Calculated properties

PBEsol gives TaVO5 (Pm) (at p = 4.5 GPa) a calculated band gap of 0.85 eV.
HSE06@PBE gives a sheet of InGaSe2 (+1.2% biaxial strain in its plane) a calculated smallest direct gap of 2.274 eV.
MACE-MPA-0 (machine-learned potential) predicts that BiVO4 (P4/nbm) (under biaxial strain of +1% in the (001) plane) has a volume of 13.2 Å³ per atom. Experiment gives unstrained BiVO4 (Pbcn) a volume of 13.51 Å³/atom (diffraction).
LAK gives SbTe3 (R3m) (at p = 8 GPa) a calculated band gap of 0.00 eV.
optB86b-vdW predicts that MoAl (Cmme) has a density of states within about 0.2 eV of the Fermi level of 0.644 states/eV per atom and a mean Fermi velocity of 4.850 10⁵ m/s.
LDA predicts that CaCdZnS3 (P3m1) has a calculated band gap of 1.26 eV.
HSE03 gives HMnO2 (Pmn2_1) (remark: not the ground state) a calculated band gap of 1.91 eV.
PBE gives Hf2ZrSiO8 (I-4m2) a volume of 12.3 Å³ per atom.